| Formula | Space group | Case | Method | Remark | Result | observed |
|---|---|---|---|---|---|---|
| Ta3In2Se6 | R32 | - | hybrid DFT (HSE06) | doubtful: this method may have relaxed the cell to another structure than the given one | DOS within ~0.4 eV of E$_{F}$ 0.255 states/eV per atom | - |
| Ga7NP3As3 | R3m | at 4.5 GPa | MACE-MPA-0 (machine-learned potential) | - | V/N 19.7 A^3/atom | - |
| C2 Co1 Fe1 Ni4 Zn2 | I4/mmm, No. 139 | - | DFT (PBEsol) | - | DOS within ~0.2 eV of E$_{F}$ 0.542 states/eV per atom; shear modulus (VRH average) 100.3 GPa; Young's modulus (Voigt–Reuss–Hill average) 263.1 GPa; second-order elastic constant C$_{11}$ 325.6 GPa; second-order elastic constant C$_{12}$ 227.9 GPa; second-order elastic constant C$_{13}$ 123.5 GPa | - |
| BaFeSbO6 | P312 | no spin | DFT (r2SCAN) | - | E − E$_{FM}$ (reference started ferromagnetic) 1727 meV per Fe atom | - |
| Ag3GeS4 | Pmn21 | +2% uniaxial strain along [001] | DFT (PBEsol) | - | DOS within ~0.4 eV of E$_{F}$ 0.549 states/eV per atom; ΔE vs. the undeformed cell 1.821 meV atom⁻¹; uniaxial stress σ (positive in tension) 1.410 GPa | - |
| Al4 Nb2 Nd1 | I4/mmm, No. 139 | - | PBEsol+DMFT | 4f levels left out | calculated band-gap energy 0.00 eV | - |
| C$_{9}$H$_{5}$N | P$\bar{1}$, No. 2 | at 0.5 GPa | r2SCAN+D3(BJ) | - | V/N 10.4 A^3/atom | C9H5N (P-1) at ambient pressure: volume = 11.28 Å³/atom (120 K, diffraction) |
| CaInSn | P63/mmc | at 2 GPa | HISS | - | V/N 25.7 A^3/atom | - |